Simulation summary

Mo1 Si4 Ta1 Ti2 (No. 25) by PET-OMAD-S (machine-learned potential) (remark: without LO-TO splitting) → top optical phonon 441 cm-1
Ga1 In3 Sb4 (No. 215) by GGA-PBE (remark: doubtful; without LO-TO splitting) → top optical phonon 176 cm-1
Cr1 Eu2 Mn1 Sb4 (No. 44) by PET-OMat-S (machine-learned potential) (remark: without LO-TO splitting) → top optical phonon 192 cm-1
Al2 Co1 Ni1 (No. 123) by MACE-MPA-0 (machine-learned potential) (remark: without LO-TO splitting) → top optical phonon 368 cm-1
wurtzite AlN (No. 186) by LDA (remark: without LO-TO splitting) → top optical phonon 731 cm-1; vs measured: AlN (F-43m): highest zone-centre phonon 646 cm⁻¹ (film, infrared spectroscopic ellipsometry)
half-Heusler TaFeSb by GGA-PBEsol (remark: without LO-TO splitting) → top optical phonon 278 cm-1
alpha-WC, (0001) plane strained biaxially by +0.5% by PET-OMat-S (machine-learned potential) (remark: without LO-TO splitting) → top optical phonon 607 cm-1
Nb1 S1 Se3 W1 (No. 156) by GFN1-xTB (tight binding) (remark: doubtful: it relaxed to a cell whose proportions differ from the given one's by over 8%; without LO-TO splitting) → top optical phonon 329 cm-1
rocksalt SrS (No. 225) by PET-OMAD-S (machine-learned potential) (remark: without LO-TO splitting) → top optical phonon 183 cm-1; vs measured: zone-centre TO phonon 185 cm⁻¹
rocksalt LaSb (No. 225), (001) plane strained biaxially by -2% by GGA-PBE (remark: without LO-TO splitting) → top optical phonon 135 cm-1
As1 Br1 Na4 (No. 139), (001) plane strained biaxially by -1% by vdW-DF-C09 (remark: without LO-TO splitting) → top optical phonon 223 cm-1
Ge1 Si1 Ti2 (No. 10), uniaxial strain ∥ [100]: -1.2% by GGA-PBE (remark: without LO-TO splitting) → top optical phonon 340 cm-1
beta-Bi2Pd, uniaxial strain ∥ [110]: -2.4% by PBE+D3(BJ) (remark: without LO-TO splitting) → top optical phonon 109 cm-1
wolframite-type ScTaO4, (001) plane strained biaxially by -3% by PET-MAD-S 1.6+D3(BJ) (machine-learned potential) (remark: without LO-TO splitting) → top optical phonon 850 cm-1
TlAlSSe (R3m), +0.75% biaxial strain in the (0001) plane by PET-OMat-S (machine-learned potential) (remark: without LO-TO splitting) → top optical phonon 342 cm-1
ScInN2 (P4/mmm) by r²SCAN (remark: without LO-TO splitting) → top optical phonon 528 cm-1
O2 Sn1 (No. 137) by r²SCAN (remark: without LO-TO splitting) → top optical phonon 736 cm-1; vs measured: O2 Sn1 (rutile, P42/mnm): highest zone-centre phonon 776 cm⁻¹ (single crystal, B2g, Raman)
Mo1 S2, nanosheet, +2.4% equibiaxial in-plane strain by MACE-MPA-0 (machine-learned potential) (remark: without LO-TO splitting) → top optical phonon 425 cm-1
CdZnTe2 (P3m1) by GGA-PBEsol (remark: without LO-TO splitting) → top optical phonon 175 cm-1
Ba2 H3 N1 O6 (No. 189), +3.6% equibiaxial strain in (0001), other strain components zero by GGA-PBEsol (remark: without LO-TO splitting) → top optical phonon 3645 cm-1
Hg2 Sr1 Tl1 (No. 225) by GGA-PBEsol (remark: without LO-TO splitting) → top optical phonon 114 cm-1
scheelite ThGeO4, (001) plane strained biaxially by +1.5% by r²SCAN (remark: without LO-TO splitting) → top optical phonon 758 cm-1
Ge1 O4 Si1 (No. 65), (001) plane strained biaxially by -1.5% by GGA-PBE (remark: without LO-TO splitting) → top optical phonon 884 cm-1
Si2CGe (P-4m2), -2% biaxial strain in the (001) plane by PET-OMAD-S (machine-learned potential) (remark: without LO-TO splitting) → top optical phonon 658 cm-1